Calculated properties

When monoclinic CHN5Te3 (#9) is calculated with rVV10, the density is 4.389 g/cm³, the mean distance to the nearest neighbour is 1.648 Å, the lattice constant a is 9.423 Å, the lattice constant b is 11.43 Å, the lattice constant c is 6.547 Å and the β of the conventional cell is 91.28 °.
When monoclinic CaV2O6 (#12) (-1% uniaxial strain along [010]) is calculated with DFT-r2SCAN, the energy relative to the unstrained cell is 0.714 meV/atom and the uniaxial stress, positive in tension is -1.561 GPa.
We ran PBEsol+U on tetragonal PrAgAl3 (#107) (+1.5% biaxial strain in the (100) plane) and found that its net magnetic moment is 0.4 μB per atom.
When triclinic C10H6N2O2 (#2) is calculated with r2SCAN+D3(BJ), the volume is 11 Å³ per atom. In experiments on it, the volume is 11.17 Å³/atom (293 K, diffraction).
We ran PET-OMat-S (machine-learned potential) on Y3Ru2In (P4/mmm) and found that its formation energy is -0.4 eV per atom.
We ran DFT-PBEsol on rhombohedral TiVN2 (#166) (-2.4% uniaxial strain along [11-20]) and found that its density of states within about 0.2 eV of the Fermi level is 0.522 states/eV per atom, its mean Fermi velocity is 4.968 10⁵ m/s, its energy relative to the unstrained cell is 7.843 meV/atom and its uniaxial stress, positive in tension is -11.68 GPa.
When tetragonal NaAlSe2 (#122) is calculated with DFT-r2SCAN, the formation energy is -1.2 eV per atom.
When rhombohedral Ta6Pd7 (#166) (on the lattice of Ta6Ni7) is calculated with DFT-r2SCAN, the density of states within about 0.4 eV of the Fermi level is 0.762 states/eV per atom, the shear modulus (Hill average) is 156.3 GPa, the Young's modulus (Hill average) is 422.5 GPa, the elastic constant C11 is 771.4 GPa, the elastic constant C12 is 366.3 GPa and the elastic constant C13 is 317.9 GPa.
When orthorhombic CoCu4Al7 (#35) is calculated with DFT (LDA), the density of states within about 0.4 eV of the Fermi level is 0.403 states/eV per atom.
We ran r2SCAN+D3(BJ) on monoclinic SbSe2 (#12) (-2% biaxial strain in the (001) plane) and found that its hole mass (harmonic mean over directions) is 0.298 m_e, its energy relative to the unstrained cell is 6.059 meV/atom and its mean in-plane stress, positive in tension is -1.765 GPa.
We ran B3LYP on orthorhombic V2MoO8 (#35) and found that its theoretical smallest direct gap is 2.846 eV.
When rhombohedral TiSnZrS3Se3 (#146) is calculated with rev-vdW-DF2, the formation energy is -1.0 eV per atom.
When trigonal MgCu5S3Te3 (#156) is calculated with MACE-MPA-0 (machine-learned potential), the formation energy is -0.2 eV per atom.
We ran r2SCANh on orthorhombic SO3 (#63) and found that its theoretical band gap is 5.1 eV.
When orthorhombic RbMg3CdP3 (#25) is calculated with PET-OMat-S (machine-learned potential) (remark: without LO-TO splitting), the highest zone-center phonon frequency is 345 cm⁻¹.
We ran TM on cubic WAl12 (#204) and found that its density of states within about 0.4 eV of the Fermi level is 0.342 states/eV per atom.
When trigonal MgS (#156) is calculated with DFT-r2SCAN, the volume is 23 Å³ per atom. When MgS (Fm-3m) is measured, the volume is 17.61 Å³/atom (diffraction).
We ran DFT-r2SCAN on trigonal AuCd2SnBi (#156) and found that its density is 9.378 g/cm³, its mean distance to the nearest neighbour is 2.883 Å, its lattice constant a is 4.485 Å, its lattice constant c is 7.619 Å and its mean distance from the Cd site to its first shell of neighbours is 2.950 Å.
We ran DFT (LDA) on tetragonal HfIr (#123) and found that its density of states within about 0.2 eV of the Fermi level is 0.749 states/eV per atom, its mean Fermi velocity is 5.324 10⁵ m/s, its shear modulus (Hill average) is 69.11 GPa, its Young's modulus (Hill average) is 189.0 GPa, its elastic constant C11 is 317.9 GPa and its elastic constant C12 is 170.4 GPa.
When MnRhPt6 (I4/mmm) is calculated with DFT (LDA) (remark: doubtful: it includes the strain energy of another functional's geometry), the formation energy is -0.1 eV per atom.
When zincblende MgSe (#216) (+1.5% biaxial strain in the (001) plane) is calculated with DFT-r2SCAN, the volume is 26 Å³ per atom.
We ran MACE-MPA-0 (machine-learned potential) on MgTa3Fe8 (R3m) and found that its volume is 13 Å³ per atom.
When trigonal Mo2VSe2Te4 (#156) is calculated with revTPSS, the net magnetic moment is 0.1 μB per atom.
We ran DFT-r2SCAN on A15 Mo3Al (Pm-3n) (+1.5% biaxial strain in the (111) plane) (remark: doubtful: the average over energy may be far from the value at the Fermi level itself, and can even change the other way) and found that its density of states within about 0.2 eV of the Fermi level is 0.460 states/eV per atom.